Simulation summary

Within r2SCAN, BaMgTe₂O₇ (space group Ama2, orthorhombic) (-3% strain applied along the [100] axis) is found to have a cell volume per atom of 14.0 A^3/atom. In the lab, unstrained BaMgTe2O7 (Ama2) shows a volume of 14.04 Å³/atom (296 K, diffraction).